DFT results

## scheelite-type barium molybdate (I41/a, #88), point defect Ga_Mo, 1 out of 8
r2SCAN meta-GGA results
M_tot per cell: 3 Bohr magnetons
largest local magnetic moment (spin contribution): 0.637 Bohr magnetons

## Cs2NaAsBr6 (Fm-3m), neutral Br vacancy, 30-atom cell
B3LYP results
computed HOMO-LUMO gap: 1.944 eV
M_tot per cell: 1 Bohr magnetons
largest local magnetic moment (spin contribution): 0.522 Bohr magnetons

## ZrPd9Sb2 (P4/mmm, #123), neutral point defect V_Pd (site 1 of 4), 24-site supercell
rVV10 results
near-Fermi-level density of states (DOS, window half-width ≈ 0.4 eV): 0.494 states/eV per atom

## MgSnAt4, neutral point defect V_At (next to 1 Mg and 2 Sn) in a sheet, 36-atom supercell, referenced to the pure elements
HSE06 hybrid DFT results
remark: doubtful: it includes the strain energy of another functional's geometry
ΔE_f: 2.43 eV

## SnPt2O6 (C2/m), sheet, 2 layers
rVV10 results
hole effective mass m_h* harmonically averaged over directions: 2.110 m₀

## Ta2NbW2Mo4 (C2/m, #12), (1 0 0) face, film thickness 19.3 Å
r2SCAN meta-GGA results
near-Fermi-level density of states (DOS, window half-width ≈ 0.2 eV): 0.592 states/eV per atom

## thallium gallium disulfide (TlGaS2) (I222, #23)
DFT-LDA results
computed E_gap: 0.15 eV
lab value: TlGaS2 (monoclinic layered, C2/c): band gap = 2.46 eV (300 K)

## Al2In2NPAs2 (Pmm2, #25)
WC results
remark: doubtful: it includes the strain energy of another functional's geometry
ΔE_f: -0.26 eV/atom

## potassium tin tribromide (KSnBr3) (Cmcm, #63), neutral point defect Br_i, 30-site supercell
r2SCAN meta-GGA results
maximum host-atom displacement: 0.798 Å

## Ti2NbRh3 (P4/mmm, #123)
HSEsol+SOC results
near-Fermi-level density of states (DOS, window half-width ≈ 0.2 eV): 0.755 states/eV per atom

## Zr4CuAs (P4/mcc, #124), point defect Au_Cu, 1 out of 4
HSE06 hybrid DFT results
remark: doubtful: it includes the strain energy of another functional's geometry
energy of substitution: -1.03 eV

## Mn2CoAl3 (P4/mmm, #123), neutral point defect V_Co, 24-atom supercell, referenced to the pure elements
DFT (PBEsol) results
ΔE_f: 1.29 eV